formula, space group, system, experiment, theory, result
CsSbTeO6, "Imma, No. 74", -, -, r²SCAN, net magnetization 0.0 μB/atom
Li2TiAs2, P-3m1, -, -, r²SCAN+rVV10, shear modulus G 42 GPa; elastic modulus 103 GPa
wurtzite aluminum nitride(10-10) surface, "P6_3mc, No. 186", -, -, r²SCAN+rVV10, surface energy per unit area 2.6 J/m^2
CaPd4Si3, P21/m, start: r²SCAN, -, G₀W₀@r²SCAN, hot-electron lifetime at 2 eV (G0W0) 6.9 fs; inelastic mean free path (IMFP) of 2 eV electrons from G₀W₀ 4.0 nm; hot-hole lifetime at 2 eV (G0W0) 8.4 fs; hole IMFP at 2 eV (G0W0) 2.4 nm; inelastic mean free path (IMFP) of 5 eV electrons from G₀W₀ 0.7 nm
vaterite-type erbium orthoborate(010) surface, "C2/c, No. 15", -, -, r²SCAN, surface energy per unit area 1.0 J/m^2
LaOS, "Cmce, No. 64", -, volume 19.43 Å³/atom (diffraction), r²SCAN+rVV10, mean atomic volume 19 Å³/atom
MnK3O3, "P2_1/c, No. 14", -, -, "HSE06, on the structure from r²SCAN", ε_∞ 2.88
ZnBa2As2, "Ibam, No. 72", -, -, r²SCAN, computed Kane energy at the minimum direct band gap 1.02 eV
NdRb2As5O15, "Cc, No. 9", -, -, r²SCAN, electronic dielectric permittivity ε_el (r2SCAN meta-GGA) 2.81
ZnMg2P2(0001) surface, "P3m1, No. 156", -, -, r²SCAN+rVV10, surface energy per unit area 0.8 J/m^2
CsSbO3, "Ima2, No. 46", treated as non-magnetic, -, r²SCAN+rVV10, mean atomic volume 16 Å³/atom
PdIn6Sn2, Amm2, -, -, r²SCAN+rVV10, net magnetization 0.0 μB/atom